Relaxed structures from a DFT study of Se on O's site in MoO3 (Pnma)

They can include metastable forms and reference structures, such as a clean host or a free molecule. Learned potentials proposed many of the starting structures, and made any amorphous part.

A periodic cell (Mo32O95Se, charge +6), relaxed in r2SCAN+rVV10 with forces of up to 0.39 eV/Å left:
128
Lattice="0 7.3568 -7.8071 0 -7.3568 -7.8071 -13.7642 0 0" pbc="T T T"
O -11.735 0.834 -14.446
Mo -5.371 0.874 -13.94
O -1.324 -0.953 -13.751
O -3.718 0.924 -13.785
O -7.739 0.943 -13.652
O -5.917 -0.934 -13.619
O -9.925 -0.89 -13.547
Mo -8.281 -0.915 -13.32
Mo -1.504 -0.961 -12.009
Mo -1.501 2.745 -11.996
O -12.882 -0.896 -11.771
O -3.149 -0.935 -11.815
O -5.649 0.966 -11.779
O -12.891 2.691 -11.757
O -3.147 2.743 -11.829
O -5.614 -2.774 -11.743
O -0.938 -2.791 -11.698
O -0.899 0.89 -11.747
O -8.1 -0.907 -11.598
O -10.786 0.916 -11.628
O -8.131 2.758 -11.605
O -10.689 -2.71 -11.536
Mo -12.344 -2.734 -11.4
Mo -12.414 0.894 -11.287
Mo -5.394 0.943 -10.05
Mo -8.082 -4.573 -10.001
Mo -5.353 -2.709 -10.026
Mo -5.385 4.579 -10.044
O -3.701 -2.745 -9.88
O -3.742 0.938 -9.917
O -3.731 4.544 -9.903
O -1.34 -4.588 -9.752
O -5.935 -0.896 -9.751
O -1.268 -0.926 -9.793
O -1.267 2.688 -9.808
O -7.855 4.589 -9.756
O -9.846 -4.605 -9.723
O -6 -4.583 -9.714
O -12.618 -2.741 -9.684
O -7.759 -2.747 -9.746
O -7.821 0.952 -9.743
O -5.993 2.765 -9.737
O -12.511 0.876 -9.558
O -10 2.735 -9.644
O -12.598 4.493 -9.633
O -9.967 -0.927 -9.536
Mo -8.347 2.77 -9.542
Mo -8.308 -0.897 -9.413
Mo -1.571 -0.881 -8.081
Mo -1.57 2.682 -8.09
Mo -1.685 6.287 -8.057
Mo -1.627 -4.566 -8.045
O -3.221 -0.877 -7.954
O -3.22 2.652 -7.963
Mo -12.832 -6.555 -7.914
O -5.617 -6.446 -7.853
O -3.276 -4.528 -7.911
O -5.615 -2.722 -7.859
O -5.64 0.926 -7.854
O -5.636 4.583 -7.853
O -13.096 6.326 -7.861
O -3.335 6.345 -7.926
O -1.045 -6.481 -7.776
Se -10.056 -4.733 -7.752
O -13.073 -4.602 -7.808
O -8.36 -4.51 -7.78
O -10.763 -3.12 -7.767
O -12.762 -0.972 -7.767
O -0.92 0.876 -7.765
O -1.082 4.506 -7.754
O -0.928 -2.73 -7.746
O -8.042 -0.908 -7.699
O -12.865 2.711 -7.743
O -8.112 2.781 -7.743
O -8.014 6.429 -7.7
O -10.667 0.967 -7.561
O -10.746 4.64 -7.646
Mo -12.608 -2.777 -7.5
Mo -12.319 0.928 -7.479
Mo -12.392 4.548 -7.459
Mo -5.388 -2.702 -6.135
Mo -5.383 0.933 -6.133
Mo -5.376 4.57 -6.132
O -3.736 -2.734 -5.962
O -3.732 0.923 -5.981
O -3.723 4.528 -5.977
O -9.846 -4.597 -5.859
O -6.031 -4.591 -5.892
O -1.298 -4.614 -5.933
O -1.244 -0.91 -5.895
O -1.264 2.675 -5.894
Mo -8.336 2.773 -5.899
O -12.597 -2.783 -5.799
O -7.726 -2.766 -5.813
O -9.965 -1.051 -5.756
O -5.959 -0.897 -5.804
O -7.869 0.947 -5.823
O -5.979 2.752 -5.839
O -7.788 4.581 -5.809
O -12.601 0.865 -5.716
O -9.983 2.828 -5.741
O -12.606 4.553 -5.737
Mo -8.063 -4.59 -5.5
Mo -8.319 -0.926 -5.523
Mo -1.504 -0.917 -4.167
Mo -1.509 2.721 -4.174
O -5.641 -2.789 -3.962
O -3.154 -0.905 -4.036
O -3.157 2.718 -4.021
O -0.92 -2.776 -3.892
O -10.618 0.884 -3.922
O -5.618 0.945 -3.929
O -8.05 2.756 -3.912
O -10.736 -2.837 -3.751
O -12.822 -0.915 -3.771
O -8.136 -0.898 -3.8
Mo -12.261 0.892 -3.775
O -0.911 0.897 -3.796
O -12.784 2.69 -3.801
Mo -12.386 -2.826 -3.535
Mo -5.364 0.885 -2.21
O -1.376 -0.986 -1.957
O -3.712 0.921 -2.045
O -5.93 -0.935 -1.94
O -7.729 0.943 -1.905
O -12.16 0.918 -1.762
O -9.951 -0.783 -1.699
Mo -8.291 -0.903 -1.603

A periodic cell (Mo64O191Se, charge +6), relaxed in r2SCAN+rVV10 with forces of up to 0.10 eV/Å left:
256
Lattice="0 0 -15.6142 13.7642 0 -7.8071 0 -14.7136 -7.8071" pbc="T T T"
Mo 12.276 -11.961 -27.634
O 8.143 -13.768 -27.374
O 12.872 -13.801 -27.392
O 10.628 -11.966 -27.434
O 12.849 -10.14 -27.359
Mo 8.399 -13.835 -25.654
Mo 8.407 -10.062 -25.656
O 10.054 -13.802 -25.503
O 12.542 -11.988 -25.467
O 10.062 -10.101 -25.513
O 12.537 -8.322 -25.463
O 7.77 -11.943 -25.354
O 6.057 -13.765 -25.34
Mo 12.31 -11.975 -23.735
Mo 12.303 -8.326 -23.736
Mo 12.222 -4.709 -23.73
O 10.656 -11.962 -23.563
O 10.65 -8.303 -23.57
O 10.568 -4.721 -23.595
O 8.17 -13.786 -23.496
O 8.157 -10.109 -23.5
O 8.114 -6.428 -23.497
O 12.87 -13.799 -23.416
Se 3.694 -12.08 -23.385
O 5.396 -11.872 -23.409
O 12.87 -10.155 -23.414
O 12.847 -6.501 -23.413
O 12.664 -2.849 -23.403
O 1.964 -13.857 -22.198
Mo 8.387 -13.838 -21.771
Mo 8.373 -10.062 -21.773
Mo 8.342 -6.409 -21.772
Mo 8.318 -2.755 -21.769
O 10.039 -13.794 -21.601
O 10.024 -10.11 -21.597
O 9.995 -6.426 -21.601
O 12.502 -4.65 -21.552
O 9.974 -2.793 -21.602
O 12.442 -0.926 -21.585
O 6.051 -13.766 -21.48
O 3.904 -11.967 -21.487
O 12.557 -11.998 -21.53
O 7.73 -11.949 -21.518
O 1.177 -10.141 -21.462
O 7.814 -8.266 -21.463
O 12.54 -8.319 -21.542
O 5.929 -6.441 -21.47
O 7.771 -4.592 -21.465
O 6.045 -10.132 -21.45
O 3.796 -8.361 -21.401
Mo 5.444 -8.26 -21.17
Mo 5.687 -11.95 -21.147
Mo 12.299 -11.972 -19.813
Mo 12.312 -8.296 -19.821
Mo 12.298 -4.624 -19.823
Mo 12.278 -0.942 -19.835
O 10.643 -11.965 -19.674
O 10.658 -8.288 -19.659
O 8.136 -13.756 -19.603
O 0.88 -12.008 -19.618
O 8.12 -10.142 -19.607
O 8.079 -6.438 -19.598
O 10.648 -4.622 -19.645
O 8.098 -2.763 -19.585
O 10.631 -0.927 -19.631
O 3.017 -13.77 -19.464
O 12.867 -10.146 -19.497
O 0.908 -8.322 -19.521
O 12.85 -6.454 -19.504
O 12.831 -2.753 -19.538
O 12.866 -13.795 -19.432
O 5.627 -11.964 -19.439
O 3.046 -10.184 -19.438
O 5.624 -8.3 -19.444
O 3.096 -6.483 -19.392
O 5.64 -4.598 -19.426
Mo 1.397 -10.15 -19.192
Mo 1.444 -6.473 -19.206
Mo 1.384 -13.798 -19.141
Mo 8.344 -13.787 -17.868
Mo 8.338 -10.11 -17.874
Mo 8.312 -6.444 -17.873
Mo 8.351 -2.793 -17.865
O 9.998 -13.785 -17.683
O 9.992 -10.096 -17.707
O 9.967 -6.432 -17.719
O 10.007 -2.801 -17.721
O 12.542 -0.895 -17.656
O 5.96 -13.757 -17.572
O 7.779 -11.948 -17.573
O 12.429 -11.94 -17.581
O 5.938 -10.147 -17.587
O 7.765 -8.292 -17.577
O 12.503 -8.274 -17.607
O 5.927 -6.449 -17.551
O 7.771 -4.607 -17.556
O 12.547 -4.577 -17.634
O 5.934 -2.743 -17.556
O 7.841 -0.926 -17.561
O 3.765 -11.977 -17.489
O 1.227 -10.198 -17.474
O 1.227 -6.474 -17.484
O 1.163 -2.797 -17.475
O 1.267 -13.787 -17.42
Mo 5.421 -11.953 -17.379
O 3.758 -8.299 -17.424
O 3.754 -4.608 -17.4
Mo 5.412 -8.269 -17.253
O 3.822 -0.8 -17.327
Mo 5.41 -4.601 -17.247
Mo 5.484 -0.924 -17.236
Mo 12.153 -11.9 -15.875
Mo 12.21 -8.176 -15.899
Mo 12.303 -4.553 -15.913
Mo 12.31 -0.91 -15.927
O 10.557 -8.203 -15.775
O 10.65 -4.576 -15.76
O 10.658 -0.93 -15.756
O 8.094 -13.779 -15.681
O 10.5 -11.877 -15.743
O 8.099 -10.114 -15.683
O 8.088 -6.457 -15.69
O 8.119 -2.764 -15.689
O 0.659 -1.018 -15.694
O 12.722 -13.823 -15.603
O 0.923 -11.989 -15.579
O 5.643 -11.942 -15.571
O 12.841 -10.062 -15.595
O 0.927 -8.323 -15.596
O 12.847 -6.414 -15.606
O 0.886 -4.639 -15.608
O 12.872 -2.732 -15.601
O 3.101 -10.148 -15.467
O 5.641 -8.331 -15.53
O 3.101 -6.462 -15.457
O 5.646 -4.587 -15.527
O 3.025 -2.738 -15.471
O 5.756 -0.884 -15.521
O 3.115 -13.77 -15.427
Mo 1.458 -13.792 -15.31
Mo 1.447 -10.132 -15.277
Mo 1.447 -6.479 -15.29
Mo 1.375 -2.84 -15.314
Mo 8.347 -13.792 -13.959
Mo 8.342 -10.106 -13.958
Mo 8.325 -6.445 -13.966
Mo 8.359 -2.792 -13.965
O 10.005 -13.797 -13.815
O 12.443 -11.956 -13.771
O 9.998 -10.085 -13.798
O 12.522 -8.278 -13.764
O 9.981 -6.434 -13.807
O 10.013 -2.79 -13.809
O 7.786 -11.951 -13.668
Mo 5.43 -11.946 -13.726
O 5.938 -6.44 -13.662
O 7.789 -4.606 -13.661
O 12.558 -4.581 -13.741
O 5.973 -2.753 -13.65
O 7.842 -0.922 -13.656
O 12.563 -0.885 -13.711
O 5.93 -13.76 -13.645
O 3.781 -11.923 -13.555
O 5.954 -10.139 -13.631
O 7.775 -8.285 -13.641
O 1.224 -6.456 -13.568
O 1.141 -2.753 -13.597
O 3.84 -0.888 -13.577
O 1.221 -13.81 -13.525
O 1.238 -10.186 -13.543
O 3.769 -8.272 -13.508
O 3.764 -4.582 -13.516
Mo 5.486 -0.937 -13.351
Mo 5.424 -8.251 -13.341
Mo 5.419 -4.595 -13.347
Mo 12.305 -8.267 -12.023
Mo 12.314 -4.589 -12.016
Mo 12.295 -0.911 -11.994
O 10.654 -8.262 -11.858
O 10.66 -4.591 -11.873
O 10.639 -0.919 -11.873
O 8.144 -10.129 -11.76
O 8.088 -6.427 -11.786
O 8.1 -2.752 -11.792
O 0.893 -0.867 -11.799
O 3.176 -13.799 -11.691
O 5.716 -11.964 -11.732
O 0.922 -8.278 -11.698
O 12.855 -6.45 -11.726
O 0.922 -4.586 -11.694
O 12.864 -2.747 -11.694
Mo 1.525 -13.801 -11.6
O 0.97 -12.013 -11.606
O 5.652 -8.296 -11.617
O 5.644 -4.595 -11.626
O 3.078 -2.716 -11.603
O 5.665 -0.875 -11.626
O 3.112 -10.085 -11.538
O 3.098 -6.435 -11.543
Mo 1.453 -10.08 -11.414
Mo 1.444 -6.415 -11.386
Mo 1.427 -2.736 -11.415
Mo 8.346 -6.404 -10.067
Mo 8.324 -2.751 -10.068
Mo 5.685 -11.937 -10.007
O 10.002 -6.421 -9.936
O 9.979 -2.783 -9.909
O 6.029 -10.117 -9.769
O 7.838 -8.263 -9.754
O 12.505 -4.653 -9.832
O 7.778 -4.583 -9.752
O 5.943 -2.737 -9.754
O 7.788 -0.899 -9.766
O 12.386 -0.949 -9.776
O 3.916 -11.966 -9.734
O 1.183 -10.14 -9.686
O 1.214 -6.448 -9.654
O 5.948 -6.435 -9.744
O 1.222 -2.69 -9.691
O 1.609 -13.769 -9.563
O 3.762 -4.574 -9.619
O 3.776 -0.883 -9.619
O 3.8 -8.303 -9.548
Mo 5.461 -8.246 -9.438
Mo 5.417 -4.58 -9.443
Mo 5.431 -0.919 -9.443
Mo 12.085 -1.082 -8.071
Mo 0.925 -13.913 -7.915
O 8.088 -2.741 -7.878
O 10.431 -1.004 -7.941
O 0.671 -11.948 -7.822
O 3.02 -10.476 -7.785
O 0.998 -8.317 -7.819
O 0.944 -4.563 -7.792
O 0.937 -0.886 -7.79
O 5.727 -8.317 -7.722
O 5.634 -4.584 -7.72
O 3.116 -2.737 -7.665
O 5.654 -0.869 -7.719
O 3.124 -6.386 -7.647
Mo 1.144 -10.106 -7.549
Mo 1.469 -6.372 -7.512
Mo 1.466 -2.727 -7.477
O 1.211 -6.466 -5.8
O 5.956 -2.749 -5.839
O 7.783 -0.902 -5.833
O 3.758 -4.571 -5.693
O 1.252 -2.69 -5.747
O 3.78 -0.957 -5.705
Mo 5.414 -4.595 -5.534
Mo 5.436 -0.94 -5.531
O 0.937 -4.619 -3.912
O 0.954 -0.874 -3.766
O 5.655 -0.87 -3.806
O 3.106 -2.764 -3.689
Mo 1.448 -2.805 -3.575

A periodic cell (Mo32O95Se, charge +6), relaxed in r2SCAN+rVV10 with forces of up to 0.18 eV/Å left:
128
Lattice="0 7.3568 -7.8071 0 -7.3568 -7.8071 -13.7642 0 0" pbc="T T T"
O -11.743 0.934 -14.4
Mo -5.324 0.925 -13.937
O -1.325 -0.903 -13.797
O -3.665 0.92 -13.818
O -5.955 -0.956 -13.624
O -9.785 -0.418 -13.64
O -7.553 0.928 -13.597
Mo -7.955 -0.954 -13.322
Mo -1.509 -0.927 -12.041
Mo -1.51 2.78 -12.039
O -3.156 -0.921 -11.857
O -3.157 2.769 -11.858
O -5.657 -2.749 -11.803
O -12.89 -0.861 -11.819
O -5.601 0.924 -11.794
O -0.914 0.926 -11.801
O -12.894 2.715 -11.814
O -0.943 -2.743 -11.717
O -10.705 -2.663 -11.625
O -8.075 -0.949 -11.636
O -10.791 0.929 -11.595
O -8.071 2.805 -11.634
Mo -12.353 -2.712 -11.411
Mo -12.43 0.926 -11.34
Mo -5.419 -2.747 -10.069
Mo -5.423 0.927 -10.051
Mo -5.42 4.601 -10.07
O -3.766 -2.704 -9.923
O -1.255 -0.859 -9.852
O -3.774 0.928 -9.884
O -1.256 2.712 -9.854
O -3.767 4.555 -9.923
O -1.362 -4.549 -9.764
O -5.993 -0.912 -9.757
O -5.994 2.765 -9.758
O -5.932 -4.583 -9.749
O -7.803 -2.754 -9.699
O -12.56 -2.698 -9.686
O -7.797 0.927 -9.731
O -12.564 4.553 -9.684
O -7.796 4.608 -9.696
O -9.946 -0.909 -9.599
O -12.581 0.921 -9.614
O -9.943 2.768 -9.597
O -9.944 -4.738 -9.487
Mo -8.273 -4.601 -9.434
Mo -8.297 -0.909 -9.359
Mo -8.293 2.763 -9.359
Mo -13.003 -6.432 -8.07
Mo -1.695 -4.42 -8.066
Mo -1.539 -0.847 -8.131
Mo -1.535 2.701 -8.132
Mo -1.697 6.273 -8.066
O -3.348 -4.446 -7.953
O -3.189 -0.829 -7.995
O -3.185 2.685 -7.993
O -3.35 6.294 -7.957
O -1.094 -6.431 -7.858
O -5.676 0.928 -7.862
O -5.597 -6.429 -7.827
O -13.013 -4.591 -7.835
O -5.605 -2.724 -7.84
O -1.022 -2.681 -7.789
O -12.803 -0.891 -7.79
O -0.906 0.926 -7.785
O -12.807 2.74 -7.794
O -1.018 4.536 -7.792
O -5.606 4.575 -7.839
O -13.004 6.445 -7.829
O -7.976 -4.663 -7.71
O -10.625 0.928 -7.691
O -7.979 6.519 -7.709
O -10.72 -2.897 -7.599
O -8.121 -0.909 -7.637
Mo -12.273 0.925 -7.635
O -8.117 2.76 -7.636
O -10.718 4.739 -7.604
Mo -12.371 -2.742 -7.494
Mo -12.369 4.59 -7.497
Se -10.055 -6.425 -6.883
Mo -5.313 -2.649 -6.133
Mo -5.399 0.928 -6.146
Mo -5.316 4.502 -6.132
O -1.323 -4.601 -5.987
O -3.66 -2.632 -6
O -3.746 0.929 -6.022
O -3.662 4.486 -5.999
O -7.885 -2.779 -5.857
O -1.262 -0.866 -5.915
O -1.26 2.725 -5.915
O -7.902 4.633 -5.857
O -9.782 -5.078 -5.831
O -5.949 -4.549 -5.817
O -12.645 -2.735 -5.786
O -5.974 -0.903 -5.821
O -12.533 0.927 -5.799
O -7.842 0.926 -5.783
O -5.98 2.757 -5.819
O -12.64 4.583 -5.788
O -10.033 -0.894 -5.67
O -10.039 2.738 -5.676
Mo -7.949 -4.551 -5.513
Mo -8.378 -0.877 -5.509
Mo -8.384 2.727 -5.511
Mo -1.502 -0.896 -4.195
Mo -1.501 2.753 -4.196
O -5.655 -2.755 -3.997
O -3.152 -0.873 -4.036
Mo -12.324 0.927 -3.98
O -5.607 0.926 -3.985
O -3.152 2.731 -4.039
O -0.947 -2.758 -3.91
O -10.709 -2.84 -3.816
O -8.127 -0.958 -3.796
O -12.837 -0.896 -3.836
O -10.683 0.924 -3.798
O -0.907 0.928 -3.839
O -12.833 2.75 -3.835
O -8.137 2.809 -3.797
Mo -12.357 -2.79 -3.603
Mo -5.398 0.927 -2.265
O -3.746 0.927 -2.05
O -1.36 -0.952 -1.957
O -7.725 0.927 -1.985
O -5.931 -0.92 -1.941
O -12.469 0.926 -1.874
O -9.941 -0.773 -1.688
Mo -8.27 -0.901 -1.626

A periodic cell (Mo64O191Se, charge +6), relaxed in r2SCAN+rVV10:
256
Lattice="0 0 -15.6142 13.7642 0 -7.8071 0 -14.7136 -7.8071" pbc="T T T"
Mo 12.267 -11.947 -27.657
O 10.622 -11.945 -27.455
O 8.161 -13.796 -27.413
O 12.848 -13.794 -27.396
O 12.844 -10.148 -27.365
Mo 8.374 -13.795 -25.695
Mo 8.352 -10.116 -25.675
O 10.03 -13.795 -25.511
O 12.532 -11.988 -25.478
O 10.008 -10.097 -25.519
O 12.569 -8.32 -25.462
O 6.058 -13.795 -25.376
O 7.839 -11.959 -25.353
Mo 5.492 -11.966 -25.06
Mo 12.309 -11.97 -23.746
Mo 12.33 -8.325 -23.739
Mo 12.265 -4.708 -23.724
O 10.657 -11.947 -23.563
O 10.676 -8.289 -23.582
O 10.61 -4.71 -23.592
O 8.096 -6.417 -23.488
O 8.218 -13.795 -23.443
O 12.856 -13.795 -23.42
O 12.885 -10.155 -23.426
O 8.172 -10.108 -23.446
O 12.877 -6.492 -23.416
O 12.74 -2.83 -23.403
O 5.803 -12.019 -23.326
Se 3.685 -13.791 -22.49
O 2.005 -13.79 -22.155
Mo 8.341 -6.382 -21.768
Mo 8.337 -2.751 -21.778
Mo 8.462 -13.794 -21.74
Mo 8.466 -9.997 -21.741
O 10.116 -13.795 -21.586
O 10.119 -10.018 -21.614
O 9.996 -6.408 -21.613
O 12.536 -4.63 -21.557
O 9.993 -2.804 -21.601
O 12.431 -0.879 -21.613
O 3.994 -12.442 -21.456
O 12.542 -11.977 -21.526
O 5.889 -10.134 -21.476
O 12.569 -8.306 -21.547
O 7.808 -8.248 -21.458
O 5.934 -6.396 -21.452
O 7.772 -4.575 -21.456
O 6.244 -13.793 -21.415
O 7.836 -11.91 -21.434
O 1.118 -10.137 -21.419
O 3.751 -8.226 -21.327
Mo 5.833 -11.901 -21.161
Mo 5.407 -8.18 -21.173
Mo 12.267 -0.927 -19.85
Mo 12.29 -11.951 -19.808
Mo 12.333 -8.272 -19.824
Mo 12.322 -4.609 -19.828
O 0.882 -12.03 -19.655
O 10.631 -11.935 -19.664
O 10.679 -8.24 -19.667
O 10.672 -4.616 -19.655
O 8.22 -13.795 -19.599
O 8.113 -10.102 -19.625
O 8.086 -6.416 -19.598
O 8.11 -2.754 -19.586
O 12.844 -2.727 -19.558
O 10.622 -0.928 -19.649
O 12.845 -13.794 -19.467
O 5.716 -11.927 -19.471
O 3.087 -10.229 -19.498
O 12.859 -10.126 -19.494
O 0.955 -8.311 -19.516
O 5.659 -8.291 -19.46
O 12.886 -6.431 -19.519
O 3.013 -13.793 -19.395
O 3.123 -6.438 -19.358
O 5.637 -4.562 -19.409
Mo 1.441 -10.151 -19.252
Mo 1.367 -13.794 -19.168
Mo 1.469 -6.459 -19.201
Mo 8.374 -13.794 -17.852
Mo 8.331 -10.084 -17.88
Mo 8.319 -6.416 -17.872
Mo 8.352 -2.761 -17.869
O 9.985 -10.041 -17.727
O 9.973 -6.409 -17.72
O 12.57 -4.555 -17.655
O 10.008 -2.78 -17.713
O 12.533 -0.887 -17.671
O 6.03 -13.794 -17.581
O 10.024 -13.793 -17.632
O 7.82 -11.95 -17.591
O 12.412 -11.923 -17.569
O 5.998 -10.134 -17.551
O 7.777 -8.269 -17.576
O 12.537 -8.237 -17.632
O 5.935 -6.437 -17.552
O 1.27 -10.221 -17.525
O 3.783 -8.333 -17.45
O 1.239 -6.46 -17.479
O 7.78 -4.587 -17.539
O 1.175 -2.723 -17.453
O 5.954 -2.742 -17.515
O 7.839 -0.918 -17.545
O 1.188 -13.794 -17.443
O 3.852 -11.984 -17.447
O 3.77 -4.58 -17.372
Mo 5.492 -0.91 -17.252
O 3.821 -0.764 -17.27
Mo 5.501 -11.962 -17.197
Mo 5.435 -8.29 -17.243
Mo 5.428 -4.606 -17.231
Mo 12.075 -11.77 -15.869
Mo 12.265 -8.167 -15.917
Mo 12.331 -4.551 -15.931
Mo 12.309 -0.907 -15.939
O 10.421 -11.787 -15.775
O 10.61 -8.164 -15.783
O 10.677 -4.588 -15.775
O 10.657 -0.931 -15.756
O 8.093 -13.794 -15.698
O 12.66 -13.794 -15.682
O 8.113 -10.114 -15.698
O 8.096 -6.457 -15.681
O 0.943 -11.995 -15.601
O 12.74 -10.043 -15.596
O 0.956 -8.319 -15.617
O 12.878 -6.384 -15.608
O 0.943 -4.618 -15.613
O 8.171 -2.767 -15.639
O 12.886 -2.721 -15.617
O 0.767 -0.905 -15.618
Mo 1.49 -13.794 -15.453
O 3.142 -13.795 -15.525
O 5.667 -11.986 -15.48
O 3.128 -10.148 -15.467
O 5.629 -8.3 -15.519
O 3.134 -6.482 -15.469
O 5.671 -4.594 -15.5
O 5.803 -0.856 -15.518
O 3.053 -2.669 -15.414
Mo 1.477 -10.127 -15.289
Mo 1.481 -6.477 -15.304
Mo 1.396 -2.81 -15.321
Mo 8.349 -13.794 -13.975
Mo 8.337 -10.125 -13.97
Mo 8.34 -6.493 -13.96
O 10.013 -13.794 -13.856
Mo 8.466 -2.878 -13.934
O 12.431 -11.995 -13.805
O 9.993 -10.071 -13.793
O 12.536 -8.244 -13.75
O 9.994 -6.467 -13.805
O 10.119 -2.857 -13.81
O 7.813 -11.961 -13.652
O 7.807 -4.626 -13.65
O 12.569 -4.569 -13.739
O 5.882 -2.741 -13.668
O 12.543 -0.898 -13.719
O 3.994 -0.429 -13.651
O 1.251 -13.794 -13.606
O 5.992 -13.795 -13.607
O 1.255 -10.181 -13.562
O 5.962 -10.147 -13.645
O 7.771 -8.3 -13.649
O 1.25 -6.453 -13.582
O 5.934 -6.481 -13.646
O 1.118 -2.736 -13.611
O 7.834 -0.965 -13.628
O 3.782 -11.999 -13.493
O 3.751 -8.336 -13.486
O 3.749 -4.653 -13.518
Mo 5.405 -4.697 -13.365
Mo 5.832 -0.975 -13.354
Mo 5.438 -11.972 -13.31
Mo 5.407 -8.334 -13.325
Mo 12.322 -8.265 -12.021
Mo 12.333 -4.602 -12.016
Mo 12.29 -0.923 -12.001
O 10.678 -4.634 -11.861
O 10.632 -0.942 -11.857
Mo 1.449 -13.794 -11.789
O 8.111 -10.121 -11.778
O 10.672 -8.258 -11.848
O 8.085 -6.46 -11.79
O 8.112 -2.772 -11.819
O 0.882 -0.844 -11.849
O 0.948 -8.282 -11.686
O 12.885 -6.443 -11.711
O 0.956 -4.562 -11.709
O 5.659 -4.585 -11.653
O 12.859 -2.748 -11.686
O 3.087 -2.64 -11.691
O 5.716 -0.946 -11.664
O 3.093 -13.795 -11.598
O 0.908 -11.995 -11.632
O 5.644 -11.956 -11.576
O 5.635 -8.314 -11.602
O 3.098 -10.148 -11.494
O 3.124 -6.436 -11.549
Mo 1.442 -10.097 -11.373
Mo 1.469 -6.414 -11.393
Mo 1.441 -2.722 -11.444
Mo 8.318 -6.46 -10.065
Mo 8.33 -2.792 -10.074
O 9.973 -6.467 -9.913
O 9.984 -2.835 -9.922
O 7.776 -4.607 -9.77
O 12.537 -4.636 -9.824
O 12.413 -0.951 -9.761
O 7.819 -0.925 -9.783
O 1.308 -13.794 -9.673
O 5.954 -10.133 -9.71
O 7.78 -8.289 -9.732
O 1.239 -6.414 -9.671
O 5.934 -6.438 -9.745
O 1.27 -2.653 -9.717
O 5.997 -2.741 -9.745
O 1.176 -10.151 -9.647
O 3.769 -8.296 -9.565
O 3.782 -4.539 -9.642
O 3.852 -0.888 -9.64
O 3.821 -12.113 -9.465
Mo 5.427 -8.27 -9.424
Mo 5.434 -4.585 -9.436
Mo 5.501 -0.912 -9.39
Mo 0.75 -13.794 -8.061
Mo 12.075 -1.104 -8.062
O 10.42 -1.09 -7.971
O 8.112 -2.761 -7.892
O 0.763 -11.967 -7.813
O 0.945 -8.256 -7.807
O 0.957 -4.556 -7.81
O 0.943 -0.88 -7.794
O 5.672 -8.283 -7.694
O 3.135 -6.392 -7.659
O 5.628 -4.576 -7.712
O 3.129 -2.727 -7.658
O 5.667 -0.889 -7.672
O 3.052 -10.213 -7.608
Mo 1.395 -10.066 -7.515
Mo 1.481 -6.398 -7.496
Mo 1.477 -2.748 -7.48
O 1.25 -6.42 -5.775
O 1.255 -2.693 -5.754
O 5.963 -2.729 -5.837
O 7.812 -0.915 -5.846
O 3.752 -4.539 -5.677
O 3.783 -0.878 -5.684
Mo 5.408 -4.542 -5.518
Mo 5.439 -0.904 -5.502
O 0.948 -4.591 -3.878
O 0.907 -0.88 -3.825
O 5.646 -0.921 -3.768
O 3.098 -2.725 -3.684
Mo 1.441 -2.777 -3.564
